Computed values

| crystal | symmetry | system | method | remark | result | measured |
|---|---|---|---|---|---|---|
| Mo2 N4 Ti1 Zr1 | Pmmm | - | r2SCAN meta-GGA | - | density of states within about 0.2 eV of the Fermi level 0.579 states/eV per atom | - |
| HfTiGe | I4/mmm | - | SevenNet-l3i5 (machine-learned potential) | - | elastic constant C44 46.47 GPa; Poisson's ratio (Hill average) 0.336 | - |
| L13 Pt3Cu | - | - | EAM (force field) | - | volume 13.9 Å³ per atom | - |
| Ca1 F6 Na1 Sc1 | P3 | - | vdW-DF2 | - | lowest optical phonon at the zone centre (negative if imaginary) 103.7 cm⁻¹ | - |
| As2 Ca1 Ni2 Y1 | P-3m1 | - | PET-OMat-S (machine-learned potential) | - | elastic constant C44 38.21 GPa; Poisson's ratio (Hill average) 0.291; longitudinal speed of sound in a polycrystal 4.939 km/s; transverse speed of sound in a polycrystal 2.683 km/s; elastic Debye temperature 334.0 K | - |
| Fe1 Pt4 | C2/m | - | DFT (PBEsol) | - | volume 14.5 Å³ per atom | - |
| C3 Ca4 Ir2 N1 Pt2 | Fmmm | at the lattice parameters of Sr4Ir2Pt2C3N | r2SCAN meta-GGA | without LO-TO splitting | highest zone-center phonon frequency 945 cm⁻¹ | - |
| Pb6 S5 Se1 | C2/m | - | DFT (PBEsol) | without LO-TO splitting | highest zone-center phonon frequency 220 cm⁻¹ | - |
| Ga1 Ir1 Sc1 Ti1 | P4mm | - | HSE06 hybrid DFT | - | volume 16.5 Å³ per atom | - |
| Hg3 Se4 Zn1 | R3m | -1% equibiaxial strain in (11-20) | DFT (PBEsol) | - | lowest optical phonon at the zone centre (negative if imaginary) 18.32 cm⁻¹ | - |
| In1 O4 Sc1 Zn1 | Imma | - | r2SCAN meta-GGA | - | volume 12.3 Å³ per atom | - |
| half-Heusler DyPdBi | - | - | HSE06 hybrid DFT | not the ground state | density of states within about 0.2 eV of the Fermi level 2.324 states/eV per atom; spin polarisation near the Fermi level -98.19 %; largest spin moment on one atom 4.948 μB | - |
| Cu1 Ta1 Ti1 | P4/nmm | under 9 GPa pressure | r2SCAN+SOC | - | volume 14.7 Å³ per atom | - |
| iridium monoboride | P-6m2 | - | HSE06 hybrid DFT | without LO-TO splitting | highest zone-center phonon frequency 563 cm⁻¹ | - |
| Mg2 Se1 Te3 Zn2 | P-4m2 | - | r2SCAN+rVV10 | - | volume 29.1 Å³ per atom | - |
| Ce2 Rh1 | R-3m | - | DFT (PBEsol) | - | density of states within about 0.2 eV of the Fermi level 2.483 states/eV per atom; mean Fermi velocity 1.525 10⁵ m/s; elastic constant C11 93.14 GPa; elastic constant C12 85.59 GPa; elastic constant C13 64.43 GPa; elastic constant C33 152.5 GPa | - |
| Ca1 Hf2 O7 Zr1 | C2 | - | SOGGA | doubtful: it includes the strain energy of another functional's geometry | formation energy -3.35 eV per atom | - |
| Sb1 Sc1 Te1 | P4/nmm | at the lattice parameters of ScSbSe | DFT (PBEsol) | - | density of states within about 0.2 eV of the Fermi level 0.363 states/eV per atom; Drude plasma energy (mean over directions) 5.083 eV; Drude plasma energy (in the basal plane) 5.951 eV; Drude plasma energy (along c) 2.586 eV; resistivity times mean free path, ρλ (mean over directions) 15.63 10⁻¹⁶ Ω m²; resistivity times mean free path, ρλ (in the basal plane) 11.72 10⁻¹⁶ Ω m² | - |
| Ac1 K2 La1 Se4 | P2/m | at the lattice parameters of K2AcLaS4 | r2SCAN meta-GGA | - | static dielectric constant 10.3 | - |
| Al2 Ga1 N4 Sc1 | Cmmm | - | TASK | - | hole mass (harmonic mean over directions) 0.601 m_e | - |
| Ba3 Sr3 Zn2 | Immm | - | DFT (PBEsol) | - | formation energy -0.07 eV per atom | - |
| Mg6 O8 Sn1 | Fm-3m | - | PBEsol+D3(BJ) | without LO-TO splitting | highest zone-center phonon frequency 623 cm⁻¹ | - |
| CsRbTeF6 | P3 | +1% biaxial strain in the (0001) plane | HSE06+BSE | - | binding energy of the lowest direct exciton 2.163 eV; energy of the lowest bright exciton 4.128 eV; refractive index at 589 nm with excitons 1.681 | - |
| Ag2 Bi1 Cl6 K1 | R-3 | - | r2SCAN meta-GGA | - | volume 30.9 Å³ per atom | - |
| C5P4 | R3c | at 1 GPa | HSE06+D3(BJ) | - | lowest optical phonon at the zone centre (negative if imaginary) 43.02 cm⁻¹ | - |
| Al4 Ta1 Ti2 | I4/mmm | - | PET-MAD-S 1.6 (machine-learned potential) | - | elastic constant C44 75.46 GPa; Poisson's ratio (Hill average) 0.234; longitudinal speed of sound in a polycrystal 6.252 km/s; transverse speed of sound in a polycrystal 3.684 km/s; elastic Debye temperature 481.7 K | - |
| vanadium monosulfide | Pnma | - | DFT (PBEsol) | - | volume 13.0 Å³ per atom | volume 14.11 Å³/atom (diffraction) |
| Al3 Ga1 | Pm-3m | - | PET-OMAD-S (machine-learned potential) | - | volume 16.3 Å³ per atom | - |
| Cu1 Mg1 Pd1 Sc1 | F-43m | - | r2SCAN meta-GGA | - | volume 16.5 Å³ per atom | - |
| C1 Cu1 La2 Ru1 | P4/mmm | - | N12 | - | density of states within about 0.2 eV of the Fermi level 0.551 states/eV per atom | - |
| Cs1 F4 Tl1 Zn1 | I4mm | uniaxial [001] strain of +1% | HSE06 hybrid DFT | - | theoretical band gap 5.43 eV | - |
| In4Al3As2Sb5 | R3m | +3% uniaxial strain along [0001], other dimensions held | DFT (PBEsol) | - | theoretical band gap 0.00 eV | - |